Computed values

[GGA-PBE] NaTa2O6 [Fd-3m]: cell volume per atom = 16.3 Å³ per atom
[PBE+D3(BJ)] SbI3ClF7 [P1] (remark: doubtful): cell volume per atom = 24.4 Å³ per atom
[PET-OMat-S (machine-learned potential)] Li2Pd3Pt9Cd2 [Fmm2]: cell volume per atom = 15.5 Å³ per atom
[GGA-PBEsol] In2PAs [Pm]: cell volume per atom = 26.8 Å³ per atom
[MACE-MPA-0 (machine-learned potential)] IrAl3 [Pm-3m]: cell volume per atom = 14.4 Å³ per atom
[rev-vdW-DF2] TiNbS4 [P-1]: cell volume per atom = 19.0 Å³ per atom
[LDA] orthorhombic nickel germanide: cell volume per atom = 12.8 Å³ per atom [experiment: volume 13.40 Å³/atom (diffraction)]
[GGA-PBE] TiMoCS [P-6m2]: cell volume per atom = 12.7 Å³ per atom
[GGA-PBEsol] VNbO4 [Cmmm]: cell volume per atom = 10.8 Å³ per atom
[GGA-PBE] Ca2TiNbO6 [P4/mmm]: cell volume per atom = 12.4 Å³ per atom
[LDA] β-gallium selenide: cell volume per atom = 23.8 Å³ per atom [experiment: volume 24.13 Å³/atom (diffraction)]
[SevenNet-0 (machine-learned potential)] potassium triselenide [Cmc2_1]: cell volume per atom = 32.4 Å³ per atom [experiment: volume 30.89 Å³/atom (diffraction)]
[PET-MAD-S 1.6 (machine-learned potential)] In2Ga2As2SbP [Pm]: cell volume per atom = 26.2 Å³ per atom
[MACE-MPA-0 (machine-learned potential)] Cd2HgZn2Te5 [Cm]: cell volume per atom = 33.9 Å³ per atom
[SevenNet-0 (machine-learned potential)] L11 NiCu [R-3m]: cell volume per atom = 11.2 Å³ per atom
[GGA-PBE] ordered Sn0.375Si0.125Ge0.5 [P-43m]: cell volume per atom = 27.9 Å³ per atom